Q: What does SevenNet-l3i5 (machine-learned potential) give for trigonal ordered Mg0.375Hg0.125Zn0.5Te (P3m1, trigonal)?
A: The volume is 32.4 Å³ per atom.

Q: What does SevenNet-l3i5 (machine-learned potential) give for CaSb2O6 (P4/mmm)?
A: The volume is 13.6 Å³ per atom.
In experiments on CaSb2O6 (P-31m), the volume is 13.27 Å³/atom (294 K, diffraction).

Q: What does PBEsol give for Ba2MgAgAl4 (C2/m) (+1.6% uniaxial strain along [010]) (remark: doubtful)?
A: The energy relative to the unstrained cell is 1.435 meV/atom.

Q: What does HSE06+D3 give for monoclinic C4H12Cl2PtS2 (P2_1/c, monoclinic)?
A: The mean electron effective mass is 1.28 electron masses.

Q: What does PET-MAD-S 1.6 (machine-learned potential) give for YB6 (Pm-3m) (+3% uniaxial strain along [111])?
A: The energy relative to the unstrained cell is 3.275 meV/atom and the uniaxial stress, positive in tension is 3.422 GPa.

Q: What does PBEsol give for tetragonal WGeO4 (P4/mmm, tetragonal) (at 12 GPa)?
A: The density of states within about 0.2 eV of the Fermi level is 0.502 states/eV per atom.

Q: What does HSE06 give for Rb2AgF5 (P4/mmm) (remark: doubtful)?
A: The calculated smallest direct gap is 0.412 eV.

Task: estimate the PBEsol result for monoclinic Ti5ScN6 (C2/m, monoclinic) (at 2 GPa).
Answer: volume 9.5 Å³ per atom